DFT results

Crystal, Symmetry, System, Functional, Result, observed
HgMg7S6Te2, P3m1, -, GGA-PBEsol, ρ 3.357 g/cm^3; average distance from each atom to its closest neighbor 2.492 Å; length of lattice vector a 4.150 Å; unit-cell edge length c 27.14 Å; mean Mg-site bond distance (CN = 4) 2.549 Å, -
Cu2S3SeSnZn, P1, "P1 ordering, 42% unlike pairs", r²SCAN, ρ 4.902 g/cm^3; average distance from each atom to its closest neighbor 2.334 Å; length of lattice vector a 6.710 Å; unit cell dimension b 6.717 Å; unit-cell edge length c 7.752 Å, -
yttrium indium gallium arsenide YInGaAs3, C2/m, -, GGA-PBEsol, "ρ 6.277 g/cm^3; average distance from each atom to its closest neighbor 2.735 Å; length of lattice vector a 17.15 Å; unit cell dimension b 4.018 Å; unit-cell edge length c 7.846 Å; ∠(a, c) of the conventional cell 102.8 degrees", -
GeMg2O6Sn, Cc, -, r²SCAN, "ρ 4.392 g/cm^3; average distance from each atom to its closest neighbor 1.868 Å; length of lattice vector a 10.94 Å; unit cell dimension b 9.106 Å; unit-cell edge length c 5.550 Å; ∠(a, c) of the conventional cell 113.2 degrees", -
TaMo3 intermetallic, Pm-3n, -, GGA-PBEsol, ρ 12.04 g/cm^3; average distance from each atom to its closest neighbor 2.603 Å; length of lattice vector a 5.057 Å; mean Ta-site bond distance (CN = 12) 2.827 Å, -
B2 AlNi, Pm-3m, -, GGA-PBEsol, ρ 6.074 g/cm^3; average distance from each atom to its closest neighbor 2.478 Å; length of lattice vector a 2.861 Å; mean Ni-site bond distance (CN = 8) 2.478 Å, "density 5.96 g/cm³ (B2), a = 2.887 Å (B2)"
rhombohedral Sb2Se3, R-3m, -, PBE+D3(BJ), ρ 6.074 g/cm^3; average distance from each atom to its closest neighbor 2.836 Å; length of lattice vector a 4.024 Å; unit-cell edge length c 28.10 Å; mean Sb-site bond distance (CN = 6) 2.889 Å, "Sb2Se3 (R-3m): a = 4.02 Å (film, 15 nm, RHEED); Sb2Se3 (orthorhombic, Pnma): density 5.81 g/cm³"
Mg2CaCl6, C2/m, -, PBE+D3(BJ), "ρ 2.333 g/cm^3; average distance from each atom to its closest neighbor 2.522 Å; length of lattice vector a 19.21 Å; unit cell dimension b 3.757 Å; unit-cell edge length c 6.201 Å; ∠(a, c) of the conventional cell 106.5 degrees", -
cadmium zinc sulfide CdZnS2, P3m1, -, GGA-PBE, ρ 4.346 g/cm^3; average distance from each atom to its closest neighbor 2.413 Å; length of lattice vector a 4.011 Å; unit-cell edge length c 6.634 Å; mean S-site bond distance (CN = 4) 2.470 Å, -
NbSSe, P-6m2, -, PBE+D3(BJ), ρ 5.668 g/cm^3; average distance from each atom to its closest neighbor 2.531 Å; length of lattice vector a 3.360 Å; unit-cell edge length c 12.22 Å; mean Nb-site bond distance (CN = 6) 2.531 Å, -
pyrite-type RhSe2, -, -, GGA-PBE, ρ 7.696 g/cm^3; average distance from each atom to its closest neighbor 2.526 Å; length of lattice vector a 6.083 Å; mean Rh-site bond distance (CN = 6) 2.526 Å, "density 8.012 g/cm³ (pyrite, powder, X-ray density), a = 6.002 Å (pyrite)"
tin bismuth bromide SnBiBr, P3m1, pressurized to 1 GPa, r2SCAN+D3(BJ), ρ 7.769 g/cm^3; average distance from each atom to its closest neighbor 3.094 Å; shortest bond length from Sn to its first coordination sphere 3.018 Å; d_max from Sn to its first coordination shell 3.018 Å; relative change in volume ΔV/V_0 -14.35 %, -
AlGeHPb, P3m1, -, GGA-PBEsol, ρ 6.976 g/cm^3; average distance from each atom to its closest neighbor 2.114 Å; length of lattice vector a 4.220 Å; unit-cell edge length c 4.750 Å; mean Pb-site bond distance (CN = 3) 2.477 Å, -
titanium nickel silicide TiNiSi, F-43m, -, GGA-PBEsol, ρ 5.327 g/cm^3; average distance from each atom to its closest neighbor 2.389 Å; length of lattice vector a 5.517 Å; mean Ti-site bond distance (CN = 4) 2.389 Å, -
lead ruthenium zirconium oxide Pb2RuZrO6, I4/m, -, GGA-PBEsol, ρ 8.976 g/cm^3; average distance from each atom to its closest neighbor 2.117 Å; length of lattice vector a 5.663 Å; unit-cell edge length c 8.108 Å; mean Zr-site bond distance (CN = 6) 2.080 Å, -
LaAl6, Pm-3m, -, r²SCAN, ρ 2.275 g/cm^3; average distance from each atom to its closest neighbor 2.679 Å; length of lattice vector a 6.033 Å; mean Al-site bond distance (CN = 5) 2.540 Å, -
Ga4AlBi5, I-4, -, GGA-PBEsol, ρ 7.057 g/cm^3; average distance from each atom to its closest neighbor 2.742 Å; length of lattice vector a 10.02 Å; unit-cell edge length c 6.335 Å; mean Bi-site bond distance (CN = 4) 2.743 Å, -
Ba2FeO6W double perovskite, Fm-3m, -, GGA-PBEsol, ρ 7.772 g/cm^3; average distance from each atom to its closest neighbor 2.138 Å; length of lattice vector a 8.050 Å; mean Fe-site bond distance (CN = 6) 2.081 Å, a = 8.135 Å (diffraction)
Se3TeWZr, P3m1, -, rev-vdW-DF2, ρ 7.400 g/cm^3; average distance from each atom to its closest neighbor 2.660 Å; length of lattice vector a 3.550 Å; unit-cell edge length c 13.15 Å; mean Zr-site bond distance (CN = 6) 2.682 Å, -
Hg6SeTe5, Cmmm, -, r²SCAN, ρ 9.625 g/cm^3; average distance from each atom to its closest neighbor 2.967 Å; length of lattice vector a 6.058 Å; unit cell dimension b 18.06 Å; unit-cell edge length c 6.057 Å; mean Hg-site bond distance (CN = 6) 3.023 Å, -
NNaSe2, Imm2, -, GGA-PBE, ρ 2.788 g/cm^3; average distance from each atom to its closest neighbor 1.958 Å; length of lattice vector a 5.338 Å; unit cell dimension b 7.393 Å; unit-cell edge length c 5.884 Å; average distance from the Se site to its first coordination shell 1.809 Å, -
silver sodium nickel fluoride AgNaNiF4, I4mm, -, GGA-PBEsol, ρ 4.835 g/cm^3; average distance from each atom to its closest neighbor 2.045 Å; length of lattice vector a 3.923 Å; unit-cell edge length c 11.85 Å; mean Ag-site bond distance (CN = 9) 2.676 Å, -
AlLaNbO6Pb, F-43m, -1.5% equibiaxial strain in (001), r²SCAN, ρ 7.831 g/cm^3; average distance from each atom to its closest neighbor 2.067 Å; shortest bond length from Al to its first coordination sphere 1.867 Å; d_max from Al to its first coordination shell 1.936 Å; ε_⊥ (normal to the (001) plane) 1.612 %, -
indium aluminum gallium sulfide InAl2GaS6, Cm, -, GGA-PBE, "ρ 3.179 g/cm^3; average distance from each atom to its closest neighbor 2.310 Å; length of lattice vector a 17.98 Å; unit cell dimension b 3.649 Å; unit-cell edge length c 6.989 Å; ∠(a, c) of the conventional cell 101.0 degrees", -